DFT results

[PET-OMat-S (machine-learned potential)] Gd2Ru3Fe3Si4 (P2/m, #10): bulk modulus K = 148 GPa
[Buckingham (force field)] TiO2-II (Pbcn), -0.8% uniaxial strain along [001]: V/N = 10.0 Å³ per atom [experiment: unstrained TiO2 (P42/mnm): volume = 10.41 Å³/atom (diffraction)]
[PBEsol] SnGeSi2O8 (C2), +3.6% biaxial strain in the (001) plane: mh* (harmonic average over directions) = 3.528 m_0, E_strain = 3.116 meV/atom, average of the two in-plane principal stresses (tension taken as positive) = 1.190 GPa
[PBEsol] Cd3InAlO6 (R3m), on the lattice of Zn3InAlO6: mh* (harmonic average over directions) = 0.951 m_0
[LDA] SnGe (P3m1, #156): near-Fermi-level density of states (DOS, window half-width ≈ 0.4 eV) = 0.158 states/eV per atom
[MS2] Cd2STe (P3m1), +1% uniaxial strain along [11-20]: E_strain = 0.389 meV/atom, uniaxial normal stress (compression negative) = 0.428 GPa
[SevenNet-l3i5 (machine-learned potential)] Ge3Hf3N8 (R-3m): bulk modulus K = 184 GPa
[PBE] Tm5Ni6Cd11 (Cmmm, #65): formation energy from the elements = -0.27 eV atom⁻¹
[PBE] VTaO4 (Cmc2_1, #36) (remark: not the ground state): V/N = 12.2 Å³ per atom
[PBE] WMo3S4Se4 (Pm, #6), +2% biaxial strain in the (001) plane: me* = 0.62 m_0
[PBE] CrMnO4 (Cmmm, #65), at 15 GPa: theoretical band gap = 0.00 eV
[GFN1-xTB (tight binding)] B2NP (P3m1, #156) (remark: without LO-TO splitting): maximum zone-center phonon frequency (no LO-TO splitting) = 938 cm^-1